In4(P2O7)3 (space group C2, #5) (carriers: electrons) was studied in HSE06 with spin-orbit coupling where it matters, over all directions, where its mean electron effective mass equals 0.48 m_e.
Within DFT (r2SCAN), the (210) surface of TbCu4Cd (space group F-43m, #216) is found to have a surface energy of 1.60 J/m2.
Within DFT (r2SCAN), a neutral In vacancy in Zr10Ni4Pt6In6Sb3Te (space group P1) is found to have a change of the net moment by a vacancy of 0.77 μB.
Sc6Cu16Si7 (space group Fm-3m, #225) was studied in DFT (LDA), where its density equals 6.54 g/cm³, its energy above competing phases equals 5 meV/atom and its states at Fermi level equals 0.36 per eV per atom.
The (01-13) surface of GaTe3 (space group P-3m1) was studied in r2SCAN+D4 (remark: perhaps lowered by a distortion), where its surface energy equals 0.19 J/m2.
Within r2SCAN+rVV10, the (0001) surface of PbSnNb2S4 (space group P-3m1) is found to have a surface energy of 0.59 J/m2.
Hf4SbO6(AsO4)3 (space group Cm, #8) was studied in DFT (r2SCAN), where its net magnetic moment equals 0.00 μB/atom.
Within r2SCAN+rVV10, Bi2Cd3OF10 (space group R-3m, #166) is found to have a formation energy of -2.41 eV/atom.
Within DFT (r2SCAN), BaIrZn3 (space group Imma, #74) is found to have a formation energy of -0.41 eV/atom.
Within r2SCAN+rVV10, AgCl (space group P63/mmc, #194) is found to have a net magnetic moment of 0.00 μB/atom.
Within PBEsol, with HSE06's band energies, MoSe2 (space group R3m) (carriers: electrons) is found to have a size of the Seebeck coefficient with 10¹⁸ electrons per cm³, by that model of 440 μV/K and an electrons' density-of-states mass on HSE06's bands of 1.15 mₑ.
Within DFT (r2SCAN), the (110) surface of Sc2InGa2 (space group P4/mbm, #127) is found to have a surface energy of 1.30 J/m2.
Within DFT (r2SCAN), Zr13Nb6C18O2 (space group R-3m, #166) is found to have a volume of 12.4 Å³/atom.
The (111) surface of TiAl2Ge (space group Cmcm, #63) was studied in DFT (r2SCAN), where its surface energy equals 0.88 J/m2.
Within r2SCAN+rVV10, the (02-1) surface of Se5S (space group P1, #1) is found to have a surface energy of 0.22 J/m2.
Within r2SCAN, against HSE06's band edges, the H_i defect in stannite Cu2ZnSiSe4 is found to have a defect's donor level, below the conduction-band bottom of 0.82 eV, a defect's acceptor level, above the valence-band top of 0.74 eV, a defect's deepest level, from the nearer band edge of 0.74 eV and a formation energy of interstitial H⁺ at the valence-band top of 1.23 eV.
Hf4Ru3Rh (space group Im-3m, #229) was studied in DFT (r2SCAN), where its net magnetic moment equals 0.00 μB/atom.
Within DFT (r2SCAN), the (10-11) surface of ScZr2SnN2 (space group P63/mmc, #194) is found to have a surface energy of 1.50 J/m2.
MgB12C2 (space group Imma) was studied in DFT (r2SCAN), where its net magnetic moment equals 0.00 μB/atom.
Within r2SCAN+rVV10, Ca2P2O7 (space group C2/c, #15) is found to have a volume of 12.9 Å³/atom. Measurements on Ca2P2O7 (P41) find a volume of 12.27 Å³/atom (diffraction).
Within DFT (r2SCAN), Sr3Ca3CuNi4O15 (space group C2, #5) is found to have a bulk modulus of 113 GPa.
β-OsP4 was studied in DFT (r2SCAN), where its bulk modulus equals 173 GPa.
Within DFT (r2SCAN), La7O7(O2)4 (space group Cm) (remark: the magnetic order is undecided) is found to have a net magnetic moment of 0.05 μB/atom.
RaPb2TeSe2 (space group P-3m1, #164) was studied in r2SCAN+rVV10, where its density equals 7.53 g/cm³, its energy above competing phases equals 26 meV/atom and its cohesive energy equals 3.74 eV/atom.